crystal; space group; case; experimental value; theory; remark; result
Cd2ZnSTe2; Imm2; -1% biaxial strain in the (001) plane; -; PBE+D3; -; V/N 29.2 Å³ per atom
ZrHfAl4C5; R3m; (0001) biaxial strain, ε = -3%; -; r2SCAN+rVV10; -; density of states N(E) averaged over approximately EF ± 0.4 eV 0.148 states/eV per atom
B1 PbTe; -; -; volume 33.36 Å³/atom (120 K, diffraction); DFT-PBE; -; V/N 35.8 Å³ per atom
BaSrTiSnO6; F-43m; -; -; DFT-PBEsol; -; "GH 101.5 GPa; modulus of elasticity (Hill average) 253.3 GPa; single-crystal elastic constant C11 304.8 GPa; single-crystal elastic constant C12 98.30 GPa; single-crystal elastic constant C44 100.4 GPa"
CdPbSe2; R-3m; (0001) biaxial strain, ε = +1.5%; -; DFT-r2SCAN; -; "lattice constant a 4.248 Å; c 40.59 Å; ρ_calc 7.501 g/cm³; mean NN distance 2.953 Å; smallest first-neighbour distance of selenium 2.883 Å; longest Se bond length in the first coordination shell 3.073 Å"
hcp Mg; P63/mmc; (10-10) biaxial strain, ε = -1.5%; -; PBE+D3(BJ); -; "density of states N(E) averaged over approximately EF ± 0.2 eV 0.376 states/eV per atom; energy relative to the unstrained structure 3.147 meV/atom; ⟨σ∥⟩ (tension positive) -1.498 GPa"
orthorhombic tridymite (SiO2); C2221; (001) biaxial strain, ε = -2.4%; -; PBE+D3(BJ); -; "energy relative to the unstrained structure 4.525 meV/atom; ⟨σ∥⟩ (tension positive) -2.397 GPa"
V2ScYO6; P-3m1; AFM stacking of FM (0001) layers; -; DFT-PBE; -; theoretical energy band gap 0.00 eV
Ni2CoFe4; R-3m; -; -; DFT-PBE; -; "lattice constant a 4.045 Å; c 17.23 Å; ρ_calc 8.156 g/cm³; mean NN distance 2.437 Å"
VOBr; -; sheet, +4% uniaxial strain along a shortest lattice vector; -; DFT-PBE; -; "lattice constant a 3.579 Å; b-axis lattice constant 3.745 Å; mean NN distance 2.145 Å; out-of-plane distance between the outermost atoms 5.378 Å; smallest first-neighbour distance of vanadium 1.949 Å; longest V bond length in the first coordination shell 2.178 Å"
WP; P-6m2; under 10 GPa pressure; -; DFT-r2SCAN; -; "density of states N(E) averaged over approximately EF ± 0.2 eV 0.356 states/eV per atom; average vF 7.108 10⁵ m/s"
AlGaIn2As4; R3m; uniaxial strain ε = -1.5% along [0001]; -; DFT (LDA); -; V/N 24.7 Å³ per atom
Cu4Ni; R-3m; uniaxially strained by +2.4% along [0001], zero transverse strain; -; DFT-PBEsol; -; "mean NN distance 2.496 Å; smallest first-neighbour distance of nickel 2.496 Å; longest Ni bond length in the first coordination shell 2.511 Å"
SnZnO2; P-6m2; -; -; PBE+U; -; "density of states N(E) averaged over approximately EF ± 0.2 eV 0.193 states/eV per atom; average vF 5.143 10⁵ m/s"
SnSi3Ge4; P-43m; +2% biaxial strain in the (001) plane; -; GFN1-xTB (tight binding); -; V/N 24.5 Å³ per atom
cubic AlF3; -; (001) biaxial strain, ε = -2%; -; DFT-r2SCAN; doubtful; harmonic average of the effective mass of holes over crystal directions 2.209 m₀
Fe4ZrLaSi4; C2/m; -; -; WC; -; density of states N(E) averaged over approximately EF ± 0.2 eV 0.784 states/eV per atom
AlNb2C MAX phase; -; (11-20) biaxial strain, ε = -2%; -; MACE-MPA-0 (machine-learned potential); -; "energy relative to the unstrained structure 10.20 meV/atom; ⟨σ∥⟩ (tension positive) -5.610 GPa"
Sn2Cu3Ag3; Pmm2; -; -; revPBE+D3(BJ); -; density of states N(E) averaged over approximately EF ± 0.2 eV 0.263 states/eV per atom
Bi2Cd2AuAg; R3m; (0001) biaxial strain, ε = +1%; -; SevenNet-l3i5 (machine-learned potential); -; V/N 26.3 Å³ per atom
HfNbAl3C4; P-6m2; -; -; PET-OMat-S (machine-learned potential); -; bulk elastic modulus 196 GPa
Ni6FeMn; Fm-3m; (001) biaxial strain, ε = -2.25%; -; DFT-PBEsol; -; V/N 10.5 Å³ per atom
TiTaVC3; P3m1; -; -; DFT-r2SCAN; doubtful: it includes the strain energy of another functional's geometry; ΔEf -0.78 eV/atom
Ni13Mg2Ca3; R-3m; -; -; DFT-PBE; -; ΔEf -0.17 eV/atom